HfZr3CN3 (space group P3m1), O substituting for N (next to 1 C, 3 Hf, 1 N and 3 Zr), 8.33% O by r2SCAN meta-GGA -> lattice constant a 3.195 Å, lattice constant c 11.04 Å, mean distance from the doped site to its 8 nearest neighbours 2.449 Å, change in volume per atom 0.099 %
SiCO4 (space group C2221), (110) surface, 13.3 Å film by PBE+D3(BJ) -> ionization potential 8.14 eV
TaWSSe3 (space group P3m1, trigonal), Bi on the Ta site, 1 in 4 by r²SCAN+D3(BJ)-ATM -> density of states within about 0.4 eV of the Fermi level 0.200 states/eV per atom
WGeSi (100) surface (space group Cmmm, orthorhombic), 4.7 Å film by DFT (PBE) -> density of states within about 0.2 eV of the Fermi level 0.692 states/eV per atom
LiAlF4 (110) surface (space group P-43m, cubic), 8.8 Å film by DFT (PBEsol) -> electron affinity 3.05 eV
cuprite Cu2O (111) surface, 9.8 Å film by PBE+D3(BJ) -> calculated smallest direct gap 0.550 eV [experiment: bulk Cu2O (cuprite, Pn-3m): band gap 2.2 eV]
NbWSi4 (100) surface (space group C2/m, monoclinic), 16.1 Å film by DFT (PBE) -> density of states within about 0.2 eV of the Fermi level 0.447 states/eV per atom
SrInSn (space group P63/mmc, hexagonal), neutral vacant Sn site, 36-atom cell, from the pure elements by r2SCAN meta-GGA -> formation energy 1.49 eV
In5GaAl4P10 (space group Pm, monoclinic) by PBE+D3(BJ) (remark: doubtful: it includes the strain energy of another functional's geometry) -> energy of mixing from Ga3Al2P5 and In3Al2P5 in the Cm structure 3.901 meV/atom
Na4SeSO8 (space group F222, orthorhombic) by DFT (PBE) -> electron effective mass 0.70 m_e
MgLiBi (110) surface (space group F-43m, cubic), 9.3 Å film by DFT (PBE) (remark: doubtful: the cells may differ in a second way, such as a distortion that only some of them made, so their differences needn't come from the stated change) -> surface energy -0.03 J/m2
Ba4ZnCd3O4Se4 (space group Pm, monoclinic) by MACE-MPA-0 (machine-learned potential) -> highest zone-centre vibration of the computed cell 447.5 cm⁻¹
Si5CGe4 (space group R3m, rhombohedral) by MACE-MPA-0 (machine-learned potential) -> lowest optical phonon at the zone centre (negative if imaginary) 54.07 cm⁻¹
Au3Cu (space group Pm-3m) by CHGNet 0.3.0 (machine-learned potential) -> volume 16.6 Å³/atom [experiment: volume 15.58 Å³/atom (diffraction)]
Na2Li2TeSe (space group R3m), (11-20) surface, 11.8 Å film by PET-MAD-S 1.6 (machine-learned potential) -> surface energy 0.30 J/m2
B20 CoSi (001) surface (space group P213, cubic), 8.9 Å film by r2SCAN meta-GGA (remark: doubtful: it includes the strain energy of another functional's geometry) -> surface energy 2.11 J/m2